Simulation summary

Task: estimate the SevenNet-l3i5 (machine-learned potential) result for CeHgSn [P63mc].
Answer: volume 27.9 Å³ per atom

Task: estimate the PBEsol result for Sn₃Si₄Ge₇ [R3m] (R3m order with 43% unlike pairs).
Answer: formation energy 0.08 eV per atom

Q: What does SevenNet-0 (machine-learned potential) give for Ga₄AlSbAs₄ [R3m]?
A: The bulk modulus is 53 GPa.

Task: estimate the GW (G0W0@PBE) result for rock-salt BaO (at 4 GPa).
Answer: theoretical band gap 3.12 eV
Experiment gives BaO (Fm-3m) at ambient pressure a band gap of 4.2 eV (single crystal).

Task: estimate the PBEsol result for Ca₂TiSiO₆ [P4/mmm] (-0.5% uniaxial strain along [110]).
Answer: energy relative to the unstrained cell 0.303 meV/atom and uniaxial stress, positive in tension -1.632 GPa

Q: What does MACE-MPA-0 (machine-learned potential) give for buetschliite (K₂CaC₂O₆) (-3% biaxial strain in the (10-10) plane, other dimensions held)?
A: The energy relative to the unstrained cell is 9.097 meV/atom and the mean in-plane stress, positive in tension is -3.568 GPa.

Task: estimate the PBEsol result for CuInGeSe4 [I-4] (+2% biaxial strain in the (001) plane).
Answer: theoretical band gap 0.68 eV
Experimentally, unstrained CuInGeSe4 (tetragonal) has a band gap of 1.3 eV.

Task: estimate the CHGNet 0.3.0 (machine-learned potential) result for HfGe₂SiO₈ [P3] (+1.2% biaxial strain in the (0001) plane).
Answer: volume 19.7 Å³ per atom

Q: What does PBE give for ordered In₀.₇₅Ga₀.₂₅Se [I422] (-2.4% biaxial strain in the (110) plane)?
A: The energy relative to the unstrained cell is 5.839 meV/atom and the mean in-plane stress, positive in tension is -1.482 GPa.

Task: estimate the PBE result for Nb₃CN₂ [P-6m2] (-1.5% biaxial strain in the (0001) plane).
Answer: density of states within about 0.2 eV of the Fermi level 0.401 states/eV per atom, energy relative to the unstrained cell 11.27 meV/atom and mean in-plane stress, positive in tension -10.97 GPa

Task: estimate the PBE result for InGaO₃ [R32] (-2.25% biaxial strain in the (10-10) plane).
Answer: lattice constant c 13.81 Å, density 6.799 g/cm³, mean distance to the nearest neighbour 2.025 Å, shortest distance from O to its first shell of neighbours 1.962 Å and strain normal to the (10-10) plane 2.076 %

Q: What does PBEsol give for LiVO₂ [I4₁/amd]?
A: The density of states within about 0.4 eV of the Fermi level is 0.538 states/eV per atom and the largest spin moment on one atom is 1.216 μB.

Task: estimate the HSE06@PBE result for Cd7ZnS8 [P3m1] (+0.8% biaxial strain in the (11-20) plane).
Answer: theoretical smallest direct gap 2.111 eV

Q: What does PBEsol give for K₂NaAs [P6₃/mmc]?
A: The formation energy is -0.37 eV per atom.

Q: What does SCAN give for B₆O [R-3m] (-1.5% uniaxial strain along [0001])?
A: The electron effective mass is 0.34 electron masses.

Task: estimate the r2SCAN+D3(BJ) result for Ag2AuSn [P3m1].
Answer: density of states within about 0.2 eV of the Fermi level 0.290 states/eV per atom and mean Fermi velocity 11.44 10⁵ m/s

Task: estimate the HSE06 result for W2MoSi6 [C222].
Answer: theoretical band gap 0.34 eV

Task: estimate the PET-MAD-S 1.6+D3(BJ) (machine-learned potential) result for KNaSe [P4/nmm].
Answer: volume 30.4 Å³ per atom
In the lab, KNaSe (Pnma) shows a volume of 28.00 Å³/atom (diffraction).

Task: estimate the PBE result for cubic SrTiO3 [Pm-3m].
Answer: electron effective mass 0.54 electron masses
As measured, it has an electron mass of 1.5 mₑ (a cyclotron mass, at a low temperature, by quantum oscillations, on electron-doped single crystals).

Task: estimate the r2SCAN+D3(BJ) result for NbMo₃S₇Se [Pm] (+1.5% biaxial strain in the (001) plane).
Answer: lattice constant a 5.683 Å, lattice constant b 3.280 Å, lattice constant c 12.19 Å, density 5.001 g/cm³, mean distance to the nearest neighbour 2.429 Å and shortest distance from Mo to its first shell of neighbours 2.411 Å

Task: estimate the PBE result for Mg₂SnGeO₆ [R3].
Answer: static dielectric constant 11.8

Task: estimate the LDA result for LaAgPbSb [P4/nmm] (+4.5% biaxial strain in the (110) plane, other dimensions held).
Answer: density of states within about 0.2 eV of the Fermi level 0.529 states/eV per atom, energy relative to the unstrained cell 43.40 meV/atom and mean in-plane stress, positive in tension 5.375 GPa

Task: estimate the PBE result for Ag2In2Sn [Cm].
Answer: volume 23.1 Å³ per atom

Task: estimate the BLYP result for TiMo₂N₃ [P-6m2] (remark: doubtful: it includes the strain energy of another functional's geometry).
Answer: energy relative to the P-3m1 order 13.34 meV/atom

Q: What does PBEsol give for ZrTaW4N6 [P3m1] (+1.5% biaxial strain in the (0001) plane, other dimensions held)?
A: The density of states within about 0.4 eV of the Fermi level is 0.447 states/eV per atom and the mean in-plane stress, positive in tension is 11.79 GPa.

Q: What does PBE give for Na2LiAsO4 [P-6m2]?
A: The formation energy is -1.28 eV per atom.

Q: What does PBE give for YSc₂AlN₄ [I4/mmm] (+1% uniaxial strain along [100])?
A: The theoretical band gap is 0.36 eV.

Task: estimate the PBE result for Pb₂CGe [P-4m2] (+2.25% shear strain between [001] and [100]).
Answer: density of states within about 0.2 eV of the Fermi level 0.337 states/eV per atom, energy relative to the unstrained cell 0.994 meV/atom and shear stress 0.539 GPa

Q: What does AM05 give for Ni?
A: The volume is 10.3 Å³ per atom.
In the lab, Ni (Fm-3m) shows a volume of 10.94 Å³/atom (diffraction).

Task: estimate the PBEsol result for TaWCSi [C2/m] (+2.4% biaxial strain in the (001) plane).
Answer: volume 13.3 Å³ per atom

Q: What does optB88-vdW give for Ti2Cr2AlN3 [P63mc] (-4.5% biaxial strain in the (0001) plane, other dimensions held) (remark: doubtful: a reported test of magnetic order or of stability may not show what is said of it)?
A: The spin polarisation near the Fermi level is 20.96 % and the largest spin moment on one atom is 2.099 μB.

Q: What does HSE06 give for ordered InP₀.₅As₀.₅ [Cm]?
A: The theoretical smallest direct gap is 0.871 eV.